Calculated properties

crystal; space group; functional; volume [Å³/atom]; experiment
BeLiN; P-6m2, No. 187; r2SCAN+rVV10; 11.4; BeLiN (P21/c): volume 8.58 Å³/atom (diffraction)